Calculated properties

According to r²SCAN, Na2 O6 Os1 Sn1 (space group C2/m) has a shear modulus of 46 GPa and a Young's modulus of 118 GPa.

At the r2SCAN+rVV10 level, K1 Mo1 O6 P1 (space group Fddd) shows a shear modulus of 22 GPa and a Young's modulus of 56 GPa.

At the r²SCAN level, Ni2 Si1 V9 (space group P3̄c1) shows a shear modulus of 108 GPa and a Young's modulus of 276 GPa.

According to r2SCAN+rVV10, Rb3 Sb1 Se1 Te3 (space group R3m) has a shear modulus of 4 GPa and a Young's modulus of 10 GPa.

According to r2SCAN+U, Sr3MnAsF5 (space group P63mc) has a shear modulus of 33 GPa and a Young's modulus of 85 GPa.

At the r2SCAN+rVV10 level, ordered Mg₀.₅Zn₀.₅S (space group I4̄2d) shows a shear modulus of 26 GPa and a Young's modulus of 70 GPa.

According to r2SCAN+U, Cu3 La4 Mo1 O12 (space group P6₃/mmc) has a shear modulus of 47 GPa and a Young's modulus of 123 GPa.

At the r2SCAN+U level, Ca1 Cu3 O4 (space group Pm3̄n) shows a shear modulus of 70 GPa and a Young's modulus of 184 GPa.

At the r2SCAN+rVV10 level, CdSn2As2 (space group R-3m) shows a shear modulus of 27 GPa and a Young's modulus of 70 GPa.

At the r2SCAN+U level, Mn13O16(PO4)2 (space group I-4c2) shows a shear modulus of 81 GPa and a Young's modulus of 209 GPa.

At the r²SCAN level, PdTe2 (space group P-3m1) shows a shear modulus of 22 GPa and a Young's modulus of 58 GPa.

According to r²SCAN, Cu1 O3 V1 (space group R3c) has a shear modulus of 42 GPa and a Young's modulus of 115 GPa.

According to r²SCAN, calcium titanate-type MgAl₂O₄ has a shear modulus of 134 GPa and a Young's modulus of 334 GPa. Experiment gives MgAl2O4 (spinel, Fd-3m) a shear modulus of 104 GPa (ceramic, hot-pressed, theoretically dense) and a Young's modulus of 238 GPa (ceramic, 5% porosity).

At the r²SCAN level, BaPbZr2O6 (space group Imm2) shows a shear modulus of 74 GPa and a Young's modulus of 188 GPa.

At the r²SCAN level, C3 Mo2 Nb2 (space group C2/m) shows a shear modulus of 124 GPa and a Young's modulus of 314 GPa.

According to r²SCAN, Co3 H2 (space group P3̄1c) has a shear modulus of 126 GPa and a Young's modulus of 317 GPa.

At the r2SCAN+U level, Mg5 Na1 Ni2 O8 (space group Immm) shows a shear modulus of 109 GPa and a Young's modulus of 267 GPa.

According to r²SCAN, Ga3 H4 K4 Mn1 O12 (space group P1) has a shear modulus of 12 GPa and a Young's modulus of 33 GPa.

At the r²SCAN level, KFeO2 (space group Pbca) shows a shear modulus of 26 GPa and a Young's modulus of 68 GPa.

At the r2SCAN+rVV10 level, S3 Sn1 Tl2 (space group Pnma) shows a shear modulus of 15 GPa and a Young's modulus of 39 GPa.

According to r²SCAN, Fe1 Li16 Nb1 O41 Si8 Ti6 (space group Pm) has a shear modulus of 61 GPa and a Young's modulus of 154 GPa.

According to r²SCAN, Be1 O2 Sr1 (space group P3₁21) has a shear modulus of 70 GPa and a Young's modulus of 179 GPa.

At the PBEsol level, TiCoPd2 (space group P4/mmm) shows a shear modulus of 111 GPa and a Young's modulus of 283 GPa.

At the r²SCAN level, Fe1 Ir1 (space group R3̄m) shows a shear modulus of 135 GPa and a Young's modulus of 344 GPa.

According to r2SCAN+rVV10, Mg1 Se1 (space group Pm3̄n) has a shear modulus of 9 GPa and a Young's modulus of 26 GPa.

At the r2SCAN+U level, Fe1 Na2 O6 Ru1 (space group P2₁/c) shows a shear modulus of 73 GPa and a Young's modulus of 183 GPa.

At the r²SCAN level, AlB2-type ScB₂ shows a shear modulus of 204.1 GPa and a Young's modulus of 455 GPa. In the lab, it shows a Young's modulus of 480 GPa (experiment quoted from Levchenko et al.).

At the r2SCAN+U level, Fe21 Li1 O32 (space group C2) shows a shear modulus of 69 GPa and a Young's modulus of 182 GPa.

At the r²SCAN level, Al1 N1 O4 (space group P6₁) shows a shear modulus of 17 GPa and a Young's modulus of 41 GPa.

According to r²SCAN, MnFeAl2 (space group Pmmm) has a shear modulus of 80 GPa and a Young's modulus of 195 GPa.

According to r2SCAN+U, hexagonal Ce₂O₃ has a shear modulus of 45 GPa and a Young's modulus of 120 GPa.

According to r2SCAN+U+rVV10, C1 Co9 F9 Mg3 N1 O39 Si16 (space group P1) has a shear modulus of 32 GPa and a Young's modulus of 83 GPa.